With r2SCAN, we obtain for the (101̄0) facet of Ga₅AlN₆ (P31m, no. 157) (slab thickness = 9.6 Å) an EA of 3.78 eV.
Calculations on WGeSi (I4mm, no. 107) with LDA (remark: doubtful: it includes the strain energy of another functional's geometry) yield a heat of formation of -0.20 eV atom⁻¹.
Calculations on Si3Ge3N8 (Pm) with r2SCAN yield a volume of 11.3 Å³ per atom.
With BLYP, we obtain for a C atom occupying a B lattice site (C_B) in Pd₃B (Pnma, no. 62) (25% C substitution) an electronic DOS in a window of about ±0.4 eV centered on the Fermi energy of 0.396 states/eV per atom.
With MACE-MPA-0 (machine-learned potential), we obtain for a neutral native Sb interstitial (Sbᵢ) in Ga₃AsSb₂ (P3m1, no. 156) (24 atoms per supercell, pure elements as reference) a formation energy E_f of 2.59 eV.
With LDA, we obtain for the (112̄0) facet of ordered Na₀.₇₅Li₀.₂₅S (P6̄m2, no. 187) (slab thickness = 6.5 Å) (remark: doubtful: it includes the strain energy of another functional's geometry) a specific surface energy of 0.51 J m⁻².
Calculations on Se substituting for P in Al2NP (R3m) (under -1.5% of biaxial strain in the (0001) plane (on the ordered crystal's own axes), 1 in 7) with PBEsol yield an a-axis length of 3.394 Å, a length of lattice vector c of 17.62 Å, a doped-site bond distance d_avg, averaged over the 4 nearest neighbours of 2.377 Å and a relative change in mean atomic volume of 0.199 %.
Calculations on the (110) surface of GeCSi4 (P-1) (13.8 Å film) with PBE yield an EA of 4.67 eV.
With LDA, we obtain for the (112̄0) facet of ScZnInO₄ (R3m, no. 160) (slab thickness = 3.4 Å) an EA of 4.19 eV.
Calculations on an ultrathin sheet of Bi₂Te₃ (R3̄m, no. 166) (2L) with MACE-MPA-0+D3(BJ) (machine-learned potential) yield an energy of cleavage of 0.48 J m⁻².
With SevenNet-0 (machine-learned potential), we obtain for ordered Na₀.₇₅Li₀.₂₅I (Pm3̄m, no. 221) a volume of 33.0 Å³ per atom.
With PBE, we obtain for CsScCl₃ (Pm3̄m, no. 221) a B_0 of 34 GPa.
Calculations on the (11-20) surface of Al4AsSb3 (R3m) (4.3 Å film) with r2SCAN yield an ionization energy of 5.52 eV.
Calculations on a Pt atom occupying a Ni lattice site (Pt_Ni) in NiCuAl₂ (P4/mmm, no. 123) (25% Pt substitution) with LDA yield an electronic DOS in a window of about ±0.4 eV centered on the Fermi energy of 0.256 states/eV per atom.
With HSE06+D3(BJ), we obtain for a Cd atom occupying an Al lattice site (Cd_Al) in 2H delafossite AgAlO₂ (1 of 8 replaced) a calculated max. energy gap near E_F of 2.150 eV, a calculated energy separation between the highest filled and lowest empty states of 0.000 eV, a M_tot per cell of 1 μ_B and a maximum spin magnetic moment on a single atom of 0.130 μ_B. When undoped AgAlO2 (Pna21) is measured, the band gap is 2.83 eV.
Calculations on a neutral C vacancy (site 3 of 4) in GeSi4C4Sn (P3m1) (30-atom cell, from the pure elements) with PET-OMat-S (machine-learned potential) yield a formation energy E_f of 3.30 eV.
Calculations on Ge₂Sn₃SiN₈ (Pm, no. 6) with PBEsol yield an average electron effective mass of 0.21 m_e.
Calculations on the (010) surface of orthorhombic TiNiSi (Pnma) (7.3 Å film) with PBE yield a calculated VBM–CBM gap of 0.00 eV.
With PBEsol+D3(BJ), we obtain for an ultrathin sheet of InSbSe₃ (R3m, no. 160) (2L) (remark: doubtful) an ionization energy of 5.69 eV.
With SevenNet-l3i5 (machine-learned potential), we obtain for AuInO2 (R-3m) a volume of 15.4 Å³ per atom.
Calculations on B₄N₂AsP (P1, no. 1) with PBEsol yield an electronic DOS in a window of about ±0.4 eV centered on the Fermi energy of 0.150 states/eV per atom.
Calculations on the (010) facet of loellingite FeAs₂ (slab thickness = 8.8 Å) with PBE (remark: doubtful) yield a work function of 4.79 eV.
With MACE-MPA-0 (machine-learned potential), we obtain for a neutral Zr antisite on the Nb site (Zr_Nb) in ZrTiNbN₃ (Imm2, no. 44) (30 atoms per supercell, pure elements as reference) a formation energy E_f of -1.42 eV.
Calculations on ordered Zr₀.₂Ti₀.₈N (Immm, no. 71) with PBEsol yield a heat of formation of -1.91 eV atom⁻¹.